Simulation summary

With DSH, we obtain for AgBSnO4 (I-4) a theoretical bandgap energy of 3.94 eV. Calculations on MgCdZnTe3 (R3m) with GGA-PBEsol yield a theoretical bandgap energy of 1.01 eV. With revTPSS, we obtain for InAlPSb (Pmm2) a theoretical bandgap energy of 0.39 eV. With HISS, we obtain for Al5N2P3 (Imm2) a theoretical bandgap energy of 1.04 eV. Calculations on NbV2CN2 (Amm2) with LDA yield a theoretical bandgap energy of 0.00 eV. Experiment gives unstrained CuGeO3 (orthorhombic chain germanate, Pmma) a band gap of 3.5 eV (optical absorption). Calculations on orthorhombic CuGeO3 (uniaxially strained by -1.5% along [010], zero transverse strain) with TPSSh (remark: not the ground state) yield a theoretical bandgap energy of 1.90 eV. With BEEF-vdW, we obtain for CaH2CdO2Cl2 (P3m1) a theoretical bandgap energy of 3.20 eV. Calculations on Ba3MgSe4 (Pm-3m) with HSE06 yield a theoretical bandgap energy of 0.96 eV. With r²SCAN, we obtain for Hf5FeS6 (P-31m) (remark: not the ground state) a theoretical bandgap energy of 0.00 eV. With HSE06, we obtain for D1a WNi4 (uniaxially strained by +2% along [100]) a theoretical bandgap energy of 0.00 eV. With HSEsol, we obtain for Y2Ir6B (Fm-3m) a theoretical bandgap energy of 0.00 eV. With HISS, we obtain for RuNi3Ge2 (P4mm) a theoretical bandgap energy of 0.00 eV. With evGW0@r2SCAN, we obtain for Sr2Ca4TeSe5 (C2) a theoretical bandgap energy of 3.76 eV. With HSE06, we obtain for Ta4MoC4 (I4/m) a theoretical bandgap energy of 0.00 eV. Calculations on Hf2N2Te (Immm) with HSE03 yield a theoretical bandgap energy of 1.25 eV. With HSE06, we obtain for ScInS3 (P21/m) (constrained to the ScInSe3 lattice) a theoretical bandgap energy of 2.69 eV. With HSEsol, we obtain for ilmenite-type ZnGeO3 (R-3) a theoretical bandgap energy of 4.32 eV. With HSE06, we obtain for ScCo3B (Pm-3m) a theoretical bandgap energy of 0.00 eV. With AM05, we obtain for HfNH (F-43m) a theoretical bandgap energy of 1.92 eV. In experiments on In0.5Ga0.5N (alloy, wurtzite, P63mc), the band gap is 1.75 eV (film, 295 K, optical absorption). Calculations on ordered In0.5Ga0.5N (I-42d) ((001) biaxial strain, ε = -1%) with HSE06 yield a theoretical bandgap energy of 1.56 eV. Calculations on V2MoO8 (Cmm2) (-0.75% uniaxial strain along [010]) with optB88-vdW yield a theoretical bandgap energy of 0.98 eV. In the lab, unstrained Mg2Si (antifluorite, Fm-3m) shows a band gap of 0.77 eV (0 K). Calculations on cubic Mg2Si ((111) in-plane biaxial strain of +2%, no out-of-plane cell relaxation) with sX-LDA yield a theoretical bandgap energy of 0.18 eV. With HSE06, we obtain for NaKHgTe (F-43m) a theoretical bandgap energy of 1.89 eV. Calculations on Sr2CaIn2As4 (C2/m) with CAM-B3LYP yield a theoretical bandgap energy of 3.30 eV. Calculations on YAg2In (Fm-3m) with OFR2 yield a theoretical bandgap energy of 0.00 eV. With HISS, we obtain for ordered Sn0.5Si2Ge1.5C (Imm2) a theoretical bandgap energy of 0.00 eV. Experimentally, unstrained PbTe (rock salt, Fm-3m) has a band gap of 0.32 eV (300 K). Calculations on rock-salt PbTe (Fm-3m) (+1.2% uniaxial strain along [111]) with HSE06 yield a theoretical bandgap energy of 1.08 eV. With GLLB-SC, we obtain for ScBiS3 (R3c) (uniaxially strained by +1.6% along [1-100], zero transverse strain) a theoretical bandgap energy of 3.11 eV. In experiments on unstrained TaV2 (C-15, Fd-3m), the band gap is 0 eV (a metal, no gap). Calculations on C15 TaV2 (Fd-3m) ((111) biaxial strain, ε = -1.6%) with HISS yield a theoretical bandgap energy of 0.00 eV. With MS0, we obtain for InGaAl4P6 (P3m1) a theoretical bandgap energy of 1.63 eV. Calculations on Cu2CdGeSe2Te2 (Fmm2) with HISS yield a theoretical bandgap energy of 0.87 eV. With PBEsol+SOC, we obtain for Ta3Fe (P4/mmm) a theoretical bandgap energy of 0.00 eV.